SiGe3 in P3m1 by SCAN (remark: doubtful: so small a gap may close between the k-points) → theoretical band gap 0.1 eV
hexagonal ordered Ta<sub>0.5</sub>Nb<sub>0.5</sub>N in P-6m2, hexagonal by WC → formation energy -1.6 eV per atom
δ-HfN by DFT-PBEsol → density of states within about 0.2 eV of the Fermi level 0.302 states/eV per atom, mean Fermi velocity 10.94 10⁵ m/s
monoclinic ordered Ga<sub>0.8</sub>Al<sub>0.2</sub>P in Cm, monoclinic, biaxial ε<sub>∥</sub> = +1%, (001) plane by DFT-PBE → volume 21 Å³ per atom
α-quartz SiO<sub>2</sub> in P3<sub>2</sub>21, trigonal, biaxial ε<sub>∥</sub> = +0.5%, (0001) plane by PBE+D4 → theoretical band gap 5.8 eV; vs observed: unstrained SiO2 (quartz, P3121): band gap = 9.0 eV (approximate)
trigonal InGa<sub>5</sub>P<sub>6</sub> in P3m1, trigonal, +5.4% shear deformation between [1-100] and [11-20] by DFT-r2SCAN → theoretical band gap 0.9 eV
monoclinic PbGe<sub>2</sub>SiO<sub>8</sub> in P2, monoclinic, lattice fixed to that of SnGe<sub>2</sub>SiO<sub>8</sub> by DFT-PBE (remark: doubtful) → mean electronic relative permittivity 5.087, long-wavelength refractive index (mean over directions) 2.256
trigonal Hf<sub>2</sub>TiC<sub>3</sub> in P-3m1, trigonal, biaxial ε<sub>∥</sub> = -1.5%, (0001) plane by PET-OMAD-S (machine-learned potential) → energy relative to the unstrained cell 8.138 meV/atom, mean in-plane stress, positive in tension -7.734 GPa
orthorhombic Mn<sub>2</sub>FeNi<sub>3</sub> in Pmmm, orthorhombic by DFT-PBEsol → formation energy 0.0 eV per atom
Ni2Bi3 in P-3m1 by PET-OMat-S (machine-learned potential) → volume 23 Å³ per atom
hcp Pd in P63/mmc, -1% biaxial strain in the (10-10) plane by DFT-PBEsol → density of states within about 0.2 eV of the Fermi level 2.353 states/eV per atom, energy relative to the unstrained cell 2.148 meV/atom, mean in-plane stress, positive in tension -2.189 GPa
MgAl2O4 in R3m, -0.5% biaxial strain in the (0001) plane by PET-MAD-S 1.6 (machine-learned potential) → energy relative to the unstrained cell 0.659 meV/atom, mean in-plane stress, positive in tension -2.264 GPa
trigonal Al<sub>5</sub>GaN<sub>6</sub> in P31m, trigonal by DFT (LDA) → hole mass (harmonic mean over directions) 0.658 m_e
cubic InP in F-43m, cubic, biaxial ε<sub>∥</sub> = -1%, (001) plane by GFN1-xTB (tight binding) → volume 26 Å³ per atom; vs observed: unstrained InP (F-43m): volume = 25.41 Å³/atom (diffraction)
tetragonal ordered Hf<sub>0.5</sub>Zr<sub>0.5</sub>Ge<sub>0.5</sub>Si<sub>0.5</sub>O<sub>4</sub> in I-4, tetragonal, biaxial ε<sub>∥</sub> = +1.6%, (001) plane by HSE06@PBE → theoretical band gap 5.9 eV
orthorhombic ordered Sc<sub>0.5</sub>Al<sub>0.5</sub>N in Pna2<sub>1</sub>, orthorhombic by DFT-r2SCAN → electron effective mass 1.27 electron masses
orthorhombic V<sub>2</sub>RhCoGe<sub>2</sub> in Pmn2<sub>1</sub>, orthorhombic by DFT-r2SCAN → formation energy -0.3 eV per atom
orthorhombic CaPbTi<sub>2</sub>O<sub>6</sub> in Pmm2, orthorhombic by GLLB-SC → theoretical band gap 4.2 eV
monoclinic ordered W<sub>0.75</sub>Mo<sub>0.25</sub>Si<sub>2</sub> in P2/m, monoclinic by DFT (LDA) → density of states within about 0.4 eV of the Fermi level 0.126 states/eV per atom
Au in Fm-3m by DFT-r2SCAN → volume 18 Å³ per atom; vs observed: volume = 16.88 Å³/atom (293 K, diffraction)
cubic K in Im-3m, cubic by DFT (LDA) → elastic constant C44 3.07 GPa, Poisson's ratio (Hill average) 0.352; vs observed: C44 = 1.9 GPa (cubic, single crystal, 298 K, adiabatic), Poisson's ratio = 0.35 (bcc, polycrystal, derived from measured elastic moduli)
Sc<sub>2</sub>Se<sub>2</sub>Te, freestanding sheet, biaxially strained in plane by -1.5% by BLYP → theoretical smallest direct gap 1.046 eV
Cu2FCl in P4/mmm, at 8 GPa by DFT-PBEsol → volume 12 Å³ per atom
orthorhombic ordered Zr<sub>0.25</sub>Ti<sub>0.75</sub>Si<sub>2</sub> in C222, orthorhombic by WC → density of states within about 0.4 eV of the Fermi level 0.344 states/eV per atom